| formula | space group | case | method | remark | result | measured |
|---|---|---|---|---|---|---|
| RbNaCdF6 | P312, no. 149 | under +4.5% shear between [11-20] and [0001] | PBEsol | - | lowest optical phonon at the zone centre (negative if imaginary) 41.85 cm⁻¹ | - |
| post-perovskite calcium stannate | - | uniaxial strain ε = -2% along [100] | HSE06 | - | calculated band gap 4.5 eV | unstrained CaSnO3 (perovskite, Pnma): optical gap 4.44 eV |
| Ga3Al4P3As4 | R3m, no. 160 | - | PET-OMAD-S (machine-learned potential) | - | elastic constant C44 33.31 GPa; Poisson's ratio (Hill average) 0.274; Vickers hardness (empirical estimate) 5.815 GPa; longitudinal speed of sound in a polycrystal 5.649 km/s; transverse speed of sound in a polycrystal 3.151 km/s; elastic Debye temperature 374.5 K | - |
| tetragonal silver gallium sulfide | - | - | MACE-MPA-0 (machine-learned potential) | - | energy of formation -0.5 eV/atom | formation enthalpy -302.8 kJ/mol (298 K, EMF) |
| Au3Cu5 | Cmmm | at 3 GPa | PET-MAD-S 1.6 (machine-learned potential) | - | lowest optical phonon at the zone centre (negative if imaginary) 63.81 cm⁻¹ | - |
| RbK2Br3 | P-3m1, no. 164 | in the RbK2I3 lattice | r2SCAN | - | calculated smallest direct gap 4.497 eV | - |
| rubidium tellurite | P321, no. 150 | - | PBEsol | - | lowest optical phonon at the zone centre (negative if imaginary) 57.32 cm⁻¹; mean electronic relative permittivity 2.882; long-wavelength refractive index (mean over directions) 1.698; birefringence (extraordinary less ordinary index) -0.047 | - |
| HgCdSSe | P63mc, no. 186 | - | r2SCAN | - | lowest optical phonon at the zone centre (negative if imaginary) 19.32 cm⁻¹ | - |
| B19 TiPd | - | - | r2SCAN | - | density 8.297 g/cm³; mean distance to the nearest neighbour 2.722 Å; lattice constant a 4.560 Å; lattice constant b 2.780 Å; lattice constant c 4.873 Å; mean distance from the Pd site to its 12 nearest neighbours 2.792 Å | a = 4.55 Å (powder, X-ray diffraction, on the paper's own axes) |
| Li2AgPO4 | I-42m, no. 121 | - | B1WC | - | calculated band gap 3.6 eV | - |
| BaSrMgTeO6 | Cm | - | HSE06 | doubtful | energy of formation -2.4 eV/atom | - |
| cubic perovskite BaMoO3 | Pm-3m, no. 221 | (001)-plane biaxial strain: +3.6%, cell clamped out of plane | PBEsol+U | without LO-TO splitting | top optical phonon 517 cm-1 | - |
| HfMn2O6 | P-31m, no. 162 | - | DD-RSH-CAM | not the ground state | largest spin moment on one atom 2.928 μB | - |
| ferruccite (sodium tetrafluoroborate) | - | - | r2SCAN | - | volume 12 Å³/atom | volume 12.11 Å³/atom (diffraction) |
| potassium thiogallate | I4/mcm, no. 140 | - | PET-MAD-S 1.6 (machine-learned potential) | - | lowest optical phonon at the zone centre (negative if imaginary) 88.66 cm⁻¹ | - |
| Rh5Co | P4/mmm, no. 123 | pressure: 3 GPa | r2SCAN | doubtful | density of states within about 0.4 eV of the Fermi level 1.239 states/eV per atom; highest zone-centre vibration of the computed cell 249.3 cm⁻¹ | - |